{"compound": "(Li, Bi)-codoped ZnO (10^20 and 10^16 cm⁻³, respectively) grown at 1300 °C and an anion share of 1", "method": "Our DFT code (r²SCAN)", "EF (T = 300 K) [eV]": 0.0654, "decimal logarithm of the solubility in atoms per cubic centimetre": 21.14, "chemical potential excess over saturation [eV]": -0.419}
{"compound": "GaAs doped to 10^18.45 cm⁻³ with beryllium and grown at 660 °C with the anion chemical potential a fraction 0.52 of the way from the anion-poor to the anion-rich limit", "method": "VASP (PBEsol with hybrid band edges)", "remark": "in holes, at the solubility limit", "log10 doping limit (cm⁻³)": 19.71}
{"compound": "hexagonal Th-Au-Al compound ThAuAl (11-21)", "space_group": "P-62m, no. 189", "method": "r²SCAN+rVV10", "surface energy γ [J/m^2]": 1.41}
{"compound": "wurtsalt ZnZrN₂", "space_group": "P3m1, no. 156", "method": "r²SCAN+D4", "volume [Å^3/atom]": 12.2}
{"compound": "monoclinic IrB₃S₃", "space_group": "Cm, no. 8", "system": "compare: mixture", "method": "RPBE against the same mixture", "RPBE energy relative to the mixture of competing phases [meV/atom]": 138}
{"compound": "monoclinic LiLa₂FeO₆ (lithium lanthanum iron oxide)", "space_group": "C2/m, no. 12", "method": "r²SCAN+U", "crystallographic density Dx [g/cc]": 6.43}
{"compound": "cubic SnS (tin sulfide)", "space_group": "P2₁3, no. 198", "expt.": "SnS (alpha-SnS, orthorhombic Pnma): smallest direct gap = 1.3 eV (single crystal, 300 K, spectroscopic ellipsometry)", "method": "HSE06 hybrid DFT", "computed direct band gap [eV]": 2.28}
{"compound": "monoclinic SnSi₂O₆", "space_group": "C2/c, no. 15", "method": "r²SCAN+rVV10", "crystallographic density Dx [g/cc]": 4.17, "signed distance to the hull of all other phases (positive above) [meV/atom]": 51, "cohesive energy of the solid [eV/atom]": 5.99}
{"compound": "tetragonal La₃Ta₂N₆ (lanthanum tantalum nitride)", "space_group": "I4/mmm, no. 139", "system": "(0 0 1) surface", "method": "r2SCAN meta-GGA", "vacuum work function [eV]": 1.77}
{"compound": "WS2: monolayer WS2 with 3 W removed, structure 5cc0d0", "method": "Our DFT code (PBEsol)", "energy difference ΔE with respect to the starting configuration [eV]": -1.10}
{"compound": "Rb4Li2BiSb", "space_group": "Pmma", "method": "HSE06+D3", "computed direct band gap [eV]": 0.96, "crystallographic density Dx [g/cc]": 4.04, "signed distance to the hull of all other phases (positive above) [meV/atom]": 86}
{"compound": "trigonal K-Ra-Ba-Pt compound KRaBaPt", "space_group": "P3m1, no. 156", "method": "r²SCAN+rVV10", "crystallographic density Dx [g/cc]": 4.70, "signed distance to the hull of all other phases (positive above) [meV/atom]": 8, "cohesive energy of the solid [eV/atom]": 3.20, "total density of states (TDOS) at EF [per eV per atom]": 0.54}
{"compound": "1-micrometre layer of AlInP₂ containing 1 × 10¹⁵ dopant atoms per cubic centimetre", "method": "DFT (PBEsol)", "formation energy with respect to the binary compounds [meV/atom]": 10.8}
{"compound": "monoclinic TaS₂Cl₂", "space_group": "C2/m, no. 12", "method": "HSE06+D3", "ΔHf [eV/atom]": -1.16}
{"compound": "BaMgPt", "space_group": "Pnma", "method": "r2SCAN meta-GGA", "ΔHf [eV/atom]": -0.72}
{"compound": "tetragonal Rh₂CdGe (rhodium cadmium germanide)", "space_group": "P4/mmm, no. 123", "system": "(1 0 2) surface", "method": "r2SCAN meta-GGA", "vacuum work function [eV]": 4.79}
{"compound": "CsAlS2", "space_group": "C2/c", "system": "P on S's site", "method": "the study of a defect (r²SCAN, against HSE06's band edges)", "formation energy of the defect with the Fermi level at mid-gap, under growth conditions that favour it [eV]": 1.01}
{"compound": "tetragonal Rb₂ZnSnTe₄ (rubidium zinc tin telluride)", "space_group": "I-42m, no. 121", "method": "r²SCAN+rVV10", "elongation of the crystal's equilibrium form": 1.61, "flatness of the equilibrium crystal habit": 1, "Wulff area fraction of the main facet family [%]": 41, "Wulff-averaged surface energy [J/m^2]": 0.35, "E_f of a 5 nm nanoparticle [eV/atom]": -0.683, "Wulff shape sphericity Ψ": 0.93}
{"compound": "Li3Bi5I12", "space_group": "R3", "method": "HSE06 hybrid DFT", "computed VBM–CBM gap [eV]": 2.51}
{"compound": "hexagonal Pr₂ThCo₄I (praseodymium thorium cobalt iodide)", "space_group": "P-6m2, no. 187", "method": "DFT (PBEsol)", "volume [Å^3/atom]": 21.2}
{"compound": "Al₂In₂PAs₃/AlGaAsSb heterostructure with a cation-first interface and +1.2% strain in AlGaAsSb", "method": "HSE06 with PBE spin-orbit shift and PBE potential alignment", "remark": "positive if it keeps its carrier in the second material", "CBO [eV]": 0.162}
{"compound": "triclinic Pt₄AgGe (platinum silver germanide)", "space_group": "P-1, no. 2", "method": "r²SCAN+rVV10", "volume [Å^3/atom]": 15.4}
{"compound": "MgO: MgO with 2 B, 1 C and 2 O added, and 2 Mg removed, structure 5e1156", "method": "r2SCAN meta-GGA", "energy difference ΔE with respect to the starting configuration [eV]": 0.25}
{"compound": "TlOCl", "space_group": "R-3m", "method": "an optimally tuned hybrid with spin-orbit coupling", "computed VBM–CBM gap [eV]": 2.52}
{"compound": "tetragonal HfGeTe", "space_group": "P4/nmm, no. 129", "expt.": "density = 9.88 g/cm³ (tetragonal, X-ray density)", "method": "r²SCAN+rVV10", "crystallographic density Dx [g/cc]": 9.91, "signed distance to the hull of all other phases (positive above) [meV/atom]": 14, "cohesive energy of the solid [eV/atom]": 5.18, "total density of states (TDOS) at EF [per eV per atom]": 0.12}
{"compound": "orthorhombic WOS₂", "space_group": "Pmn2₁, no. 31", "method": "r²SCAN+D4", "volume [Å^3/atom]": 17.0}
{"compound": "SnS doped to 10^19.1 cm⁻³ with silver and grown at 300 °C with the anion chemical potential a fraction 1 of the way from the anion-poor to the anion-rich limit", "method": "Our DFT code (r²SCAN)", "log10 of the p-type carrier density in 1/cm³": 19.50, "acceptor level above the valence band maximum [eV]": 0.00139, "log10 of the compensating charge concentration in cm⁻³": 12.52, "chemical potential excess over saturation [eV]": 0.0193}
{"compound": "cubic double perovskite Ba₂ZnUO₆", "method": "r²SCAN+rVV10", "crystallographic density Dx [g/cc]": 7.65, "signed distance to the hull of all other phases (positive above) [meV/atom]": -19, "cohesive energy of the solid [eV/atom]": 6.00}
{"compound": "rock-salt CdSe", "expt.": "CdSe (P63mc): cohesive energy = 484 kJ/mol (heats of formation); CdSe (hexagonal, P63mc): density = 5684 kg/m³ (single crystal, 298 K)", "method": "DFT (PBE)", "crystallographic density Dx [g/cc]": 6.73, "signed distance to the hull of all other phases (positive above) [meV/atom]": 147, "cohesive energy of the solid [eV/atom]": 2.17, "total density of states (TDOS) at EF [per eV per atom]": 0.23}
{"compound": "rhombohedral Th₅N₆H₂", "space_group": "R-3m, no. 166", "method": "r²SCAN+rVV10", "ΔHf [eV/atom]": -1.69}
{"compound": "Zr(HPO3)2", "space_group": "P-3", "method": "DD-r²SCANH with spin-orbit coupling", "DD-r²SCANH direct–fundamental gap difference Eg,dir − Eg [eV]": 0.00}
{"compound": "monoclinic Mg₂V₂O₇ (magnesium vanadium oxide)", "space_group": "C2/m, no. 12", "expt.": "Mg2V2O7 (phase not stated): formation enthalpy = -2836 kJ/mol, or -2.672 eV/atom (298 K)", "method": "r²SCAN+rVV10", "ΔHf [eV/atom]": -2.80}